{"compound": "monoclinic ordered Sb2Se1.5Te1.5", "space_group": "Cm", "system": "atomically thin sheet, thickness 1 layer", "method": "r2SCAN+rVV10", "remark": "doubtful", "ionization energy [eV]": 5.1}
{"compound": "orthorhombic Sr4MgZnN4", "space_group": "Cmmm", "system": "(100) slab, 5.4 Å thick film", "method": "GGA-PBEsol", "ionization energy [eV]": 2.9}
{"compound": "t-hafnium oxide", "system": "(100) slab, 3.6 Å thick film", "method": "r²SCAN", "ionization energy [eV]": 6.5}
{"compound": "monoclinic ordered W0.5Mo0.5O3", "space_group": "Pm", "system": "atomically thin sheet, thickness 1 layer", "method": "HSE06@PBE", "remark": "doubtful", "ionization energy [eV]": 9.3}
{"compound": "zinc-blende InP", "space_group": "F-43m", "system": "(110) surface, 8.3 Å film", "method": "HSE06@PBE", "ionization energy [eV]": 5.6, "expt.": "ionisation energy 5.85 eV ((110) face, photoemission)"}
{"compound": "WMoTe4", "space_group": "Pmmn", "system": "sheet, 1 layer", "method": "GGA-PBE", "ionization energy [eV]": 4.7}
{"compound": "Ga2Al3As3Sb2", "space_group": "R3m", "system": "(11-20) surface, 4.2 Å film", "method": "GGA-PBE", "ionization energy [eV]": 5.2}
{"compound": "orthorhombic silica", "space_group": "C222_1", "system": "(110) slab, 13.1 Å thick film", "method": "LDA", "ionization energy [eV]": 7.1, "expt.": "SiO2 (amorphous): ionisation energy 9.4 eV"}